DFT results

DFT (PBEsol) predicts that a Gd substitutional on La (site 2 of 2) in La3Y12Sc (#123) (1/6 substitution) has a density of states within about 0.4 eV of the Fermi energy of 1.575 states/eV per atom, a DOS spin polarization near EF of -1.67 %, a total spin magnetic moment of the cell of 7.142 Bohr magnetons and a highest spin magnetic moment among all atomic sites of 7.290 Bohr magnetons.
HSE06 hybrid DFT predicts that TiNb2Mo (#216) has a theoretical band gap of 0.0 eV.
PET-MAD-S 1.6 (machine-learned potential) gives Si4CSn3 (#115) a volume per atom of 22 Å^3/atom.
DFT-LDA gives Tl2Cr2PbO8 (#166) a theoretical widest DOS gap near the Fermi level EF of 1.990 eV and a theoretical energy separation between the highest filled and lowest empty states of 1.990 eV.
PET-OMat-S (machine-learned potential) predicts that the (110) surface of Hf2Nb2CN3 (P2/m) (10.7 Å film) has a surface energy γ of 1.6 J/m².
GAM gives a Nb2VMo(110) slab (#225) (8.9 Å thick film) a theoretical band gap of 0.0 eV.
optPBE-vdW gives the (010) surface of Ga4AlP3Sb2 (Cm) (6.1 Å film) (remark: doubtful: it includes the strain energy of another functional's geometry) a surface energy γ of 0.7 J/m².
HSE06 hybrid DFT predicts that Ba6ScPbO2 (#225) (remark: doubtful: the average over energy may be far from the value at the Fermi level itself, and can even change the other way) has a density of states within about 0.4 eV of the Fermi energy of 0.935 states/eV per atom.
PET-OMat-S (machine-learned potential) predicts that LaRuNAs (#129) has a Hill shear modulus of 64.07 GPa, a Hill-averaged Young's modulus of 166.6 GPa, a C11 of 189.1 GPa, a C12 of 89.17 GPa, a C13 of 115.8 GPa and a C33 of 256.8 GPa.
r2SCAN+rVV10 predicts that a FeIr2(001) slab (#12) (12.1 Å thick film) (remark: not the ground state) has a theoretical band gap of 0.0 eV.
DFT (PBEsol) gives Nb6GaGe (#200) a density of states within about 0.4 eV of the Fermi energy of 1.167 states/eV per atom and a Nb3Ge–Nb3Ga mixing energy (Pm-3n endmembers as reference) of -0.907 meV/atom.
DFT-LDA predicts that neutral interstitial C in Ge5C (#164) (36-atom supercell) (remark: doubtful) has a total spin magnetic moment of the cell of 0.000 Bohr magnetons.
HSE06 hybrid DFT predicts that the (11-20) surface of CaZnGe (P63/mmc) (8.5 Å film) (remark: doubtful: it includes the strain energy of another functional's geometry) has a surface energy γ of 1.1 J/m².
r2SCAN meta-GGA predicts that a wurtzite boron phosphide(10-10) slab (11.0 Å thick film) has a theoretical band gap of 0.7 eV. In the lab, bulk BP (F-43m) shows a band gap of 2.0 eV (300 K).
HSE06 hybrid DFT predicts that Li2MnTeO6 (#146) has a theoretical widest DOS gap near the Fermi level EF of 2.947 eV, a theoretical energy separation between the highest filled and lowest empty states of 2.947 eV and a highest spin magnetic moment among all atomic sites of 2.748 Bohr magnetons.
DFT (PBEsol) gives an Al substitutional on W in β-tungsten diphosphide (with 12.5% aluminum) a density of states within about 0.4 eV of the Fermi energy of 0.231 states/eV per atom.
HLE17 gives PdCu5Zn6 (#65) a density of states within about 0.4 eV of the Fermi energy of 0.255 states/eV per atom.
DFT-LDA predicts that the (100) surface plane of PtB (platinum monoboride) (#139) (9.5 Å thick film) has a density of states within about 0.2 eV of the Fermi energy of 0.318 states/eV per atom.
HSE06 hybrid DFT gives a Sc2SbTe(11-20) slab (#166) (4.1 Å thick film) a theoretical band gap of 0.0 eV.
r2SCAN meta-GGA predicts that Zn substituting for In in Sc3InS (R-3m) (1 in 7) has an energy of substitution of 1.1 eV.
r2SCAN meta-GGA predicts that Al substituting for Sn in a sheet of ZrSnS2Se2 (under -0.5% of biaxial strain in its plane, 16.7% Al) (remark: doubtful) has a work function φ of 6.5 eV.
r2SCAN meta-GGA predicts that a Mo substitutional on Ir in Sr5Ir3O12 (#189) (1/6 substitution) has a DOS spin polarization near EF of -10.02 %, a total spin magnetic moment of the cell of 1.18 Bohr magnetons and a highest spin magnetic moment among all atomic sites of 0.855 Bohr magnetons.
SCAN+rVV10 gives Pb2HgS3 (#12) (remark: doubtful) an orientationally averaged effective hole mass (harmonic average) of 0.424 m_e.
SevenNet-l3i5 (machine-learned potential) predicts that a neutral O interstitial in Hf3TaSe8 (P-3m1) (36-atom cell, from the pure elements) (remark: doubtful: it includes the strain energy of another functional's geometry) has a formation enthalpy of -1.9 eV.